First-principles data

rev-vdW-DF2 gives a (100)-oriented surface of palladium nickel germanide (PdNiGe) (space group #129) (9.1-Å-thick slab) (remark: doubtful: it includes the strain energy of another functional's geometry) a surface energy of 1.74 J/m2.
r2SCAN meta-GGA gives a (010)-oriented intermetallic W$_3$Mo$_2$ surface (space group #69) (9.0-Å-thick slab) a calculated band gap of 0.00 eV.
DFT (PBE) predicts that a (001) thin film of barium monosilicide (about 10 Å thick, with strontium in place of the outermost barium) has a work function of 2.99 eV.
DFT (PBEsol) predicts that Cd$_6$Te$_5$S (space group #157) has a bulk modulus of 44 GPa.
MACE-MPA-0 (machine-learned potential) predicts that intermetallic La$_4$Sn$_3$ (space group #220) has a Poisson's ratio (Hill average) of 0.240, a longitudinal speed of sound in a polycrystal of 3.268 km/s, a transverse speed of sound in a polycrystal of 1.912 km/s and an elastic Debye temperature of 195.7 K.
rev-vdW-DF2 gives a (010)-oriented surface of hafnium titanium nitride (HfTi$_3$N$_2$) (space group #38) (6.9-Å-thick slab) (remark: doubtful: it includes the strain energy of another functional's geometry) a surface energy of 2.45 J/m2.
DFT (PBE) gives a (11$\bar{2}$0)-oriented Al$_3$Sb$_2$As surface (space group #156) (4.3-Å-thick slab) an electron affinity of 3.69 eV.
DFT (PBEsol) predicts that aluminum gallium arsenide (Al$_2$GaAs$_3$) (space group #156) has a calculated smallest direct gap of 1.069 eV.
Experiment gives SnS2 (P-3m1) an electron affinity of 4.24 eV. PBE+D2 gives a two-dimensional structure of 2H-tin disulfide (space group #164) (1L) an electron affinity of 5.19 eV.
DFT-LDA gives the (110) surface of FePtNi2 (space group Pmmm) (6.3 Å film) a density of states within about 0.2 eV of the Fermi level of 1.145 states/eV per atom, a spin polarisation near the Fermi level of -64.70 % and a largest spin moment on one atom of 2.916 μB.
Experiment gives MnRh (Pm-3m) a volume of 14.20 Å³/atom (diffraction). DFT (PBEsol) gives B2 MnRh a volume of 13.3 Å³/atom.
PBE+D3(BJ) gives a (11$\bar{2}$0)-oriented CuPt-ordered GaAlAs$_2$ surface (6.1-Å-thick slab) an electron affinity of 4.74 eV.
r2SCAN meta-GGA predicts that neutral V$_{Mo}$ in tantalum molybdenum nitride (TaMoN$_2$) (space group #164) (36-atom simulation cell, with respect to the elemental phases) has a formation energy of 0.68 eV.
DFT (PBE) predicts that neutral V$_{Zr}$ in zirconium titanium nitride (Zr$_3$TiN$_4$) (space group #221) (periodic cell with 32 atoms) has a mean outward shift of the defect site's first shell of neighbours of 0.038 Å and a largest shift of a host atom of 0.120 Å.
DFT (PBEsol) gives a sheet of 1T-TiSe2 (space group P-3m1) (1 layer) a density of states within about 0.2 eV of the Fermi level of 0.313 states/eV per atom.
DFT (PBEsol) gives a (010)-oriented silver sulphide surface (space group #63) (10.4-Å-thick slab) a surface energy of 0.24 J/m2.
DFT-LDA predicts that Y2SeTe2 (space group Amm2) has a bulk modulus of 52 GPa.
DFT (PBE) gives bismuth iron ruthenium oxide (Bi$_2$FeRuO$_6$) (space group #146) a density of 8.671 g/cm³, a mean distance to the nearest neighbour of 2.089 Å, a lattice constant a of 5.661 Å, a lattice constant c of 13.89 Å, a mean distance from Ru to its 6 nearest neighbours of 2.049 Å and a mean distance from Fe to its 6 nearest neighbours of 2.087 Å.
HSE06@PBE gives a two-dimensional structure of PAsO$_4$ (space group #62) (1L) a calculated band gap of 6.37 eV.
LAK gives neutral V$_{Pb}$ in BaPbSSe (space group #160) (28-atom simulation cell, with respect to the elemental phases) (remark: doubtful: it includes the strain energy of another functional's geometry) a formation energy of 3.98 eV.
SevenNet-0+D3(BJ) (machine-learned potential) predicts that As substituting for O (6-fold site) in A-type Y2O3 (space group P-3m1) (under +1% of biaxial strain in the (0001) plane, 1 in 18) has a substitution energy of 6.00 eV.
PBE+D3(BJ) gives neutral V$_{Al}$ in intermetallic AlCu (space group #166) (Al-rich limit, 32-atom supercell) (remark: doubtful: it includes the strain energy of another functional's geometry) a formation energy of 1.65 eV.
PET-OMAD-S (machine-learned potential) predicts that B$_2$CSe (space group #160) (remark: doubtful: it includes the strain energy of another functional's geometry) has a formation energy of 0.20 eV/atom.
PET-MAD-S 1.6+D3(BJ) (machine-learned potential) predicts that PbZnSeTe (space group R3m) has an elastic constant C44 of 6.07 GPa and a Poisson's ratio (Hill average) of 0.282.